First-principles data

According to HSE06, Rb₂KNbO₄ (I4̄2m) has a mean atomic volume of 24 Å³ per atom.
At the r2SCAN level, calcium selenogallate (P4̄2m) shows a heat of formation of -1.1 eV per atom.
According to MS1, B19 WIr (Pmma) (-0.75% biaxial strain in the (100) plane) has a calculated band gap Eg of 0.0 eV.
At the rev-vdW-DF2 level, V₂ZnCu (P4mm) shows a heat of formation of 0.1 eV per atom.
According to SevenNet-0 (machine-learned potential), BaRh₂Cu₃ (P6/mmm) has a lowest ω_opt(Γ) (< 0 if imaginary) of 75.10 cm^-1.
At the SevenNet-l3i5 (machine-learned potential) level, Ta2Mn3Si (R-3m) shows a heat of formation of -0.5 eV per atom.
At the HISS level, YPd₂Zn (Fm3̄m) shows a near-Fermi-level density of states (DOS, window half-width ≈ 0.2 eV) of 0.458 states/eV per atom and an average electron speed at the Fermi level of 8.208 10⁵ m/s.
According to HSE06, BiNbO4 (Cmc21) has a lattice parameter a of 3.891 Å, a b-axis length of 15.17 Å, a unit-cell edge length c of 5.681 Å, a volumetric mass density of 7.248 g/cc and an average nearest-neighbor distance of 1.997 Å. Experiment gives BiNbO4 (phase not stated) a density of 7.297 g/cm³ (from XRD lattice parameters).
At the PBEsol level, ZrTaFe₂ (P4/mmm) shows a heat of formation of -0.2 eV per atom.
According to MS2, ZrPdGe (P6₃mc) has a mean atomic volume of 17 Å³ per atom.
According to r2SCAN, La₂Ru₃Pt (R3̄m) has a near-Fermi-level density of states (DOS, window half-width ≈ 0.2 eV) of 0.608 states/eV per atom.
At the HSE06+BSE level, CN (Pnnm) shows a refractive index n at 589 nm with electron-hole interaction of 2.287. Experimentally, CN (Pbca) has a refractive index of 1.462 (film, at 670 nm, 100 K, two-laser interferometry).
According to PBEsol, HfRh (P2₁/m) has a calculated band gap Eg of 0.0 eV. In the lab, HfRh (phase not stated) shows a band gap of 0 eV (a metal, no gap).
According to PBEsol+SOC, Co₄Ni₃Pt₃Cu₂ (I4/mmm) has a near-Fermi-level density of states (DOS, window half-width ≈ 0.4 eV) of 1.063 states/eV per atom, a maximum atom-resolved spin moment of 1.776 μB and a maximum on-site orbital magnetic moment (absolute value) of 0.097 μB.
At the HISS level, Mg₂ScSn (P4/mmm) (at 6 GPa) shows a calculated band gap Eg of 0.0 eV.
According to r2SCAN, Ag₂GaBO₄ (I4̄) (-0.75% biaxial strain in the (001) plane) has a lowest ω_opt(Γ) (< 0 if imaginary) of 63.53 cm^-1.
According to r2SCAN+D3(BJ), Al₂Si₂AsP (Cm) has a heat of formation of -0.4 eV per atom.
At the HSE06 level, Ga₂AlInAs₃Sb (Cm) (+2% biaxial strain in the (100) plane) shows a calculated minimum vertical band gap of 0.684 eV.
According to LDA, Li₂CdF₆ (Fm3̄m) (remark: doubtful: a missing or small moment may come from starting with too little spin, or none) has a near-Fermi-level density of states (DOS, window half-width ≈ 0.2 eV) of 0.670 states/eV per atom.
According to PBEsol, Al₅Sb₃O₃ (Pmm2) (remark: without LO-TO splitting) has a top zone-centre optical mode of 1043 cm^-1.
At the PBEsol level, Ag₂CaPbBr₆ (R3) shows a highest zone-center phonon frequency of the computed cell of 177.4 cm^-1.
At the PBEsol level, W₂AlC (P6₃/mmc) (-1.5% biaxial strain in the (10-10) plane) shows a mean atomic volume of 13 Å³ per atom.
At the PBEsol level, TiNb₆Ga (Amm2) shows a compression modulus of 166 GPa.
At the SevenNet-l3i5 (machine-learned potential) level, Zr₂Nb₅ (R3̄m) (remark: doubtful: it relaxed to a cell whose proportions differ from the given one's by over 8%) shows a heat of formation of 0.1 eV per atom.
At the r2SCAN level, Sc₆Sn₂SiTe₃ (C2/m) (at 0.5 GPa) shows a near-Fermi-level density of states (DOS, window half-width ≈ 0.4 eV) of 0.242 states/eV per atom.
At the LDA level, TaMo₂CrN₂ (P4mm) shows a total magnetic moment per atom of 0.3 Bohr magnetons per atom.
According to PBEsol, TiZrGe (Ima2) (on the lattice of TiNbGe) has a near-Fermi-level density of states (DOS, window half-width ≈ 0.2 eV) of 0.538 states/eV per atom, a Drude plasma energy ħω_p averaged over directions of 3.611 eV and a direction-averaged ρλ of 15.78 10⁻¹⁶ Ω m².
At the optB88-vdW level, TaAg₂Cu₃ (P4mm) shows a heat of formation of 0.1 eV per atom.
According to SevenNet-l3i5 (machine-learned potential), MgLaPd2Ge2 (P-3m1) has an elastic constant C44 of 25.96 GPa, a ν (Hill average) of 0.379, a polycrystalline longitudinal sound velocity of 4.050 km/s, a S-wave velocity of the polycrystalline material of 1.789 km/s and a Debye temperature from elastic constants of 222.8 K.
At the PBEsol+DMFT level, Cr₃N (P6₃22) (-4.5% biaxial strain in the (0001) plane) shows a largest local d moment surviving at long times in the paramagnet of 0.298 μB, a max. instantaneous d moment of 2.005 μB and an effective mass enhancement of 1.410.
According to r2SCAN, SnGe₂N₄ (Imma) (+1% biaxial strain in the (010) plane) (remark: without LO-TO splitting) has a top zone-centre optical mode of 779 cm^-1.
At the r2SCAN+SOC level, InAu₂Sb (Pm) (+0.75% uniaxial strain along [010]) shows a mean atomic volume of 22 Å³ per atom.